DFT results

1. Sr2TiPbO6 in #225: DFT (PBE) CBM effective mass 0.37 m_e
2. TiMoN2 in #194, at 12 GPa: DFT (PBEsol) unit-cell parameter a 2.796 Å, unit cell dimension c 10.98 Å, ρ 7.671 g/cm³, average nearest-neighbor distance 2.109 Å, minimum first-shell distance around Mo 2.141 Å, maximum distance from Mo to its first-shell neighbors 2.141 Å
3. Pb2MgSe2Te in #164, under uniaxial strain of +1.6% in the [0001] direction: DFT-LDA (remark: doubtful: the gap is so narrow that the bands may be inverted) CBM effective mass 0.20 m_e
4. La2FeAlO6 in #123: DFT (PBE) (remark: doubtful: it includes the strain energy of another functional's geometry) E_form -2.8 eV/atom
5. wurtzite BP: DFT (PBE) lowest ω_opt(Γ) (< 0 if imaginary) 215.2 cm-1
6. Ta2NbWCo12 in #139, +1.6% biaxial strain parallel to (001): DFT (PBE) D(E) averaged from about 0.4 eV below to about 0.4 eV above E_F 0.982 states/eV per atom
7. Ni2Cu5 in #12, -3% biaxial strain parallel to (001): PET-OMat-S (machine-learned potential) mean atomic volume 11 A^3/atom
8. TaWCrP3 in #156: DFT-LDA E_form -0.7 eV/atom
9. Sr2RuNbO6 in P4/mmm, -1.6% biaxial strain in the (110) plane: DFT (PBE) D(E) averaged from about 0.2 eV below to about 0.2 eV above E_F 0.250 states/eV per atom, spin polarisation near the Fermi level -43.73 %, largest on-site spin moment 0.875 μ_B, strain energy per atom 6.789 meV atom⁻¹, mean in-plane normal stress in the tension-positive convention -5.217 GPa
10. GaAs in #186, fixed InAs cell: DFT-LDA (remark: doubtful) Voigt–Reuss–Hill shear modulus 30.66 GPa, E_Hill 62.24 GPa, stiffness matrix element C11 64.23 GPa, stiffness matrix element C12 3.50 GPa, stiffness matrix element C13 -3.72 GPa, stiffness matrix element C33 71.93 GPa; vs experiment: unstrained GaAs (F-43m): Young's modulus 119 GPa (single crystal); unstrained GaAs (zincblende, F-43m): shear modulus 48.8 GPa (isotropic polycrystal average)
11. HfZrRuN3 in P-3m1: DFT (PBE) mean atomic volume 11 A^3/atom
12. GeSnO3 in Amm2, at 5 GPa: DFT (PBE) (remark: without LO-TO splitting) highest optical phonon frequency at Γ 717 cm-1
13. ordered AlSe0.5S0.5, 2D form, both in-plane lattice constants changed by +1%: DFT (PBEsol) strain energy per atom 1.727 meV atom⁻¹, avg. in-plane σ_2D (tension > 0) 0.975 N/m
14. HfTa2NbO8 in #44, under uniaxial strain of -2% in the [010] direction: DFT (PBEsol) D(E) averaged from about 0.4 eV below to about 0.4 eV above E_F 0.383 states/eV per atom, strain energy per atom 5.629 meV atom⁻¹, applied uniaxial stress (σ > 0 for tension) -7.516 GPa
15. TaSn2S3Se3 in #156, fixed VSn2S3Se3 cell: PBE+D3(BJ) D(E) averaged from about 0.2 eV below to about 0.2 eV above E_F 0.238 states/eV per atom
16. RuCo2Si6 in #164: MACE-MPA-0 (machine-learned potential) mean atomic volume 14 A^3/atom
17. GeBi3SbTe7 in #156, -1.5% biaxial strain parallel to (0001): rVV10 out-of-plane strain normal to (0001) 1.631 %
18. Ni2CuSn in F-43m, at 8 GPa: DFT (PBE) unit-cell parameter a 5.908 Å, ρ 9.653 g/cm³, average nearest-neighbor distance 2.558 Å, minimum first-shell distance around Ni 2.558 Å, maximum distance from Ni to its first-shell neighbors 2.558 Å, volume change -4.766 %
19. moncheite (PtTe2): DFT-LDA mean atomic volume 24 A^3/atom; vs experiment: volume 24.43 Å³/atom (diffraction)
20. 2H-MoTe2: GW (G0W0@PBE) calculated energy band gap 1.0 eV; vs experiment: band gap 1.0 eV (indirect, bulk)
21. Sn3SiO8 in R-3: PBE0 calculated energy band gap 3.7 eV
22. CuAu-type In0.5Ga0.5As: DFT-LDA (remark: doubtful: the run may have ended in a false, metastable or unconverged electronic or spin state) longitudinal wave speed c_L in a polycrystal 4.406 km s⁻¹, shear sound speed (polycrystalline) 2.394 km s⁻¹, Debye temperature from elastic constants 271.4 K
23. Hf3SSe5 in R3, +1% biaxial strain in the (0001) plane: SCAN CBM effective mass 0.54 m_e
24. IrTe2 in P-3m1, +3% biaxial strain in the (0001) plane: PBE+D3(BJ) D(E) averaged from about 0.2 eV below to about 0.2 eV above E_F 0.614 states/eV per atom, ⟨v_F⟩ 5.602 10⁵ m/s, strain energy per atom 20.85 meV atom⁻¹, mean in-plane normal stress in the tension-positive convention 4.475 GPa
25. ordered LiTa0.5Nb0.5O3 in #146: r2SCAN meta-GGA calculated direct gap E_g,dir 4.601 eV
26. NaBiSn2O6 in #99, at 4.5 GPa: DFT (PBE) mean atomic volume 14 A^3/atom
27. NaInB2C2 in #164, at 3 GPa: DFT (PBEsol) volume change -2.541 %
28. ordered PbGe0.25Sn0.75 in #8: DFT (PBEsol) mean atomic volume 36 A^3/atom
29. LiMgAuSn in #216: DFT (PBEsol) mean atomic volume 18 A^3/atom; vs experiment: volume 16.89 Å³/atom (diffraction)
30. NaCl-type SnSb: DFT (PBE) bulk modulus B_0 52 GPa
31. TbInAs in #187: DFT (PBEsol) E_form -0.5 eV/atom
32. Zn4InGaO7 in #194, -1.2% biaxial strain parallel to (0001): DFT (PBE) unit-cell parameter a 3.285 Å, unit cell dimension c 33.63 Å, ρ 5.897 g/cm³, average nearest-neighbor distance 1.994 Å, minimum first-shell distance around O 1.897 Å, maximum distance from O to its first-shell neighbors 2.202 Å; vs experiment: unstrained Zn4InGaO7 (P63/mmc): a = 3.285, c = 32.906 Å (single crystal, single-crystal XRD)